Simulation summary

## rock-salt sodium bromide
optB88-vdW results
remark: without LO-TO splitting
ω_max(Γ): 141 cm⁻¹
lab value: NaBr (Fm-3m): highest zone-centre phonon 135 cm⁻¹ (film, far-infrared transmission)

## Nowotny–Juza LiCdP
r2SCAN+D3 results
enthalpy of formation: -0.58 eV per atom

## bcc chromium metal
BEEF-vdW results
computed Eg: 0.00 eV
lab value: band gap 0 eV (a metal, no gap)

## hafnium indium carbide MAX phase
r2SCAN+rVV10 results
longitudinal sound speed: 4.94 km s⁻¹
transverse sound velocity vt: 3.00 km s⁻¹
Debye temperature: 380 K
lab value: Debye temperature 330 K (211 MAX phase, calorimetric)

## niobium tin carbide MAX phase
PBE+D3 results
cell volume per atom: 15.5 Å3/atom

## SrIn2As2 (space group P63/mmc)
revPBE results
computed Eg: 0.00 eV

## CuAl2-type Zr₂Ni
PBE+D3 results
longitudinal sound speed: 4.62 km s⁻¹
transverse sound velocity vt: 1.80 km s⁻¹
Debye temperature: 229 K
lab value: longitudinal speed of sound 4.3 km/s (tetragonal CuAl2-type, 300 K, ultrasonic sound velocity), transverse speed of sound 1.801 km/s (tetragonal CuAl2-type, 300 K, ultrasonic sound velocity), Debye temperature 228 K (polycrystal, 295 K, from elastic constants, from measured room-temperature speeds of sound)

## orthoferrite TbFeO₃
r2SCAN+rVV10, with HSE06's ε∞ results
static k value: 26.9
lab value: static permittivity 21.7 (orthorhombic perovskite, single crystal, along c, 300 K, infrared reflectivity fit)

## rock-salt HfC (space group Fm-3m)
revTPSS results
enthalpy of formation: -1.07 eV per atom
lab value: formation enthalpy -230.1 kJ/mol (298 K)

## Laves phase CsBi₂
LAK results
enthalpy of formation: -0.35 eV per atom

## barium nickel tungstate (space group Fm-3m, No. 225)
GGA-PBEsol results
enthalpy of formation: -2.39 eV per atom

## YGa (space group Cmcm, No. 63)
r2SCANh results
cell volume per atom: 23.9 Å3/atom
lab value: volume 23.79 Å³/atom (diffraction)

## FeV₂O₄ (space group Fd-3m, No. 227)
r2SCAN+D4 results
computed Eg: 0.36 eV

## B1 calcium telluride, structure from r2SCAN with the rVV10 vdW correction
G₀W₀@PBE results
computed Eg: 2.98 eV
lab value: optical gap 4.1 eV

## rock-salt CaO (space group Fm-3m)
r2SCAN meta-GGA results
longitudinal sound speed: 8.17 km s⁻¹
transverse sound velocity vt: 4.92 km s⁻¹
Debye temperature: 676 K
lab value: longitudinal speed of sound 8.118 km/s (rock salt, 298 K, Hill average of single-crystal constants, ultrasonic pulse), transverse speed of sound 4.92 km/s (298 K), Debye temperature 674.4 K (rock salt, single crystal, 298 K, from elastic constants, Hill average from single-crystal constants)

## MgO (space group Fm-3m)
PBEsol, at 300 K with vibrations, on the crystal relaxed again in that results
cell volume per atom: 9.5 Å3/atom
lab value: volume 9.35 Å³/atom (300 K, diffraction)

## LiCa₃OsO₆ (space group R-3c, No. 167)
optB86b-vdW results
longitudinal sound speed: 6.04 km s⁻¹
transverse sound velocity vt: 3.40 km s⁻¹
Debye temperature: 491 K

## C15 ScNi₂
optB88-vdW results
cell volume per atom: 13.6 Å3/atom
lab value: volume 13.72 Å³/atom (diffraction)

## B20 cobalt monosilicide (space group P2₁3, No. 198)
r2SCAN0 results
spin magnetic moment of Co: 1.23 μ_B

## tungsten tetraboride (space group P6₃/mmc, No. 194)
revPBE results
enthalpy of formation: -0.23 eV per atom

## K₃SmAs₂S₈ (space group C2/c, No. 15)
r2SCANh results
lattice parameter along the a axis: 10.455 angstrom
lattice parameter b: 19.010 angstrom
c-axis length: 8.915 angstrom
interaxial angle β: 117.16 degrees

## dysprosium vanadate (space group I4₁/amd, No. 141)
BLYP results
cell volume per atom: 14.0 Å3/atom
lab value: volume 13.42 Å³/atom (diffraction)

## hexagonal YAlO3 (space group P63/mmc)
PBE+D3 results
enthalpy of formation: -3.31 eV per atom
lab value: YAlO3 (perovskite, Pnma): formation enthalpy -1813.4 kJ/mol (298 K)

## beryllium silicate (space group R-3, No. 148)
SCAN results
computed minimum vertical gap between the valence and conduction bands: 6.72 eV
lab value: band gap 8.5 eV (single crystal, 300 K, estimate from VUV reflection and luminescence excitation spectra)

## face-centered cubic gold
HSEsol results
cell volume per atom: 17.0 Å3/atom
lab value: volume 16.88 Å³/atom (293 K, diffraction)

## wolframite-type manganese molybdate
RPBE results
high-frequency dielectric constant: 8.93

## chalcopyrite CdGeAs2 (space group I-42d)
HSE06 hybrid DFT results
computed Eg: 0.46 eV
lab value: band gap 0.53 eV

## A15 V3Si (space group Pm-3n)
r2SCAN meta-GGA results
enthalpy of formation: -0.50 eV per atom
lab value: formation enthalpy -150.7 kJ/mol (cubic)

## wurtzite AlN (space group P63mc), on the r2SCAN structure
r2SCAN with independent particles and HSE06's gap results
high-frequency dielectric constant: 3.97
lab value: electronic permittivity 4.6

## spinel Yb₂CdS₄
AM05 results
cell volume per atom: 24.1 Å3/atom
lab value: volume 24.24 Å³/atom (diffraction)

## neodymium mononitride (space group Fm-3m, No. 225)
optB88-vdW results
lattice parameter along the a axis: 5.157 angstrom
lab value: a = 5.15 Å (NaCl type)

## δ′-LiAl₃ (space group Pm-3m, No. 221)
r2SCAN0 results
lattice parameter along the a axis: 4.000 angstrom
lab value: a = 4.01 Å (δ' (L12))